{"compound": "Si2As2O (010) surface", "space_group": "Cmc2_1", "system": "9.5 Å thick", "method": "PBEsol", "average distance from each atom to its closest neighbor [angstrom]": 1.936, "geometric slab thickness excluding atomic radii [angstrom]": 6.046, "shortest interatomic contact [angstrom]": 1.661}
{"compound": "La2C2IBr", "system": "nanosheet", "method": "PBEsol", "near-Fermi-level density of states (DOS, window half-width ≈ 0.4 eV) [states/eV per atom]": 0.284}
{"compound": "gallium aluminum oxide (GaAlO3)", "space_group": "R3c", "method": "HSE06@PBE", "calculated min. direct gap [eV]": 5.821, "expt.": "GaAlO3 (alloy, R-3c): band gap 6.45 eV (film, XPS energy-loss onset)"}
{"compound": "Mg4GeSiO8", "space_group": "Ima2", "system": "Na substituting for Mg (site 1 of 4), 1 in 8", "method": "PBE", "remark": "doubtful", "total magnetic moment per cell [μB]": 1}
{"compound": "aluminum gallium arsenide (AlGa5As6)", "space_group": "Cm", "system": "(010) slab, 6.1 Å thick", "method": "r²SCAN", "calculated min. direct gap [eV]": 0.858}
{"compound": "potassium aluminum molybdenum oxide (KAlMo2O8)", "space_group": "P-3m1", "system": "(10-10) slab, 4.9 Å thick", "method": "HSE06@PBE", "electron affinity (EA) [eV]": 5.47}
{"compound": "HfTa2Si6", "space_group": "C222", "system": "(001) surface, 13.3 Å film", "method": "PBEsol", "WF [eV]": 4.25}
{"compound": "trirutile-type MgTa2O6 (100) surface", "system": "9.5 Å thick", "method": "PBE", "calculated min. direct gap [eV]": 3.245, "expt.": "MgTa2O6 (P42/mnm): optical gap 4.28 eV (at an unstated temperature, from the absorption edge in transmission, on a single crystal)"}
{"compound": "palladium selenide (PdSe)", "space_group": "P6_3/mmc", "method": "PBE", "near-Fermi-level density of states (DOS, window half-width ≈ 0.4 eV) [states/eV per atom]": 0.534}
{"compound": "Al5Ga3Te2Se3S3", "space_group": "P3m1", "method": "PET-OMat-S+D3(BJ) (machine-learned potential)", "bulk modulus [GPa]": 31}
{"compound": "vacancy-ordered double perovskite Cs2SnCl6", "method": "PBEsol", "calculated widest band gap in the vicinity of the Fermi level [eV]": 2.612, "calculated energy gap between occupied and unoccupied states [eV]": 2.612, "expt.": "optical gap 4.39 eV (powder, UV-vis absorption edge)"}
{"compound": "hafnium titanium selenide (HfTiSe4)", "space_group": "P-3m1", "system": "neutral O in an interstitial position (O_i), 24-atom host supercell, chemical potentials taken from the elemental phases", "method": "MACE-MPA-0 (machine-learned potential)", "remark": "doubtful: it includes the strain energy of another functional's geometry", "energy of formation [eV]": -0.95}
{"compound": "zirconium titanium oxide (ZrTi3O8)", "space_group": "Cmmm", "system": "neutral vacancy on the Zr sublattice (V_Zr), supercell of 48 atoms", "method": "LDA", "remark": "doubtful: the moment doesn't fit the electron count, so bands are partly filled on this k-mesh", "total magnetic moment per cell [μB]": 2.741, "highest spin moment of any atom [μB]": 0.248}
{"compound": "gold iron chromium telluride (AuFeCr2Te6)", "space_group": "R3", "system": "neutral vacancy on the Cr sublattice (V_Cr) (7-fold site), 30-atom host supercell, chemical potentials taken from the elemental phases", "method": "PET-OMat-S (machine-learned potential)", "remark": "doubtful: it includes the strain energy of another functional's geometry", "energy of formation [eV]": 0.83}
{"compound": "L12 Ni3Si", "system": "substitutional Sn on the Si site (Sn_Si), 1 of 8 replaced", "method": "LDA", "remark": "doubtful", "near-Fermi-level density of states (DOS, window half-width ≈ 0.4 eV) [states/eV per atom]": 0.563}
{"compound": "2H-WS2", "system": "nanosheet, layer count 4", "method": "LDA", "electron affinity (EA) [eV]": 4.40, "expt.": "WS2 (R3m): electron affinity 3.62 eV (film, 1 layer, inverse photoemission with UPS)"}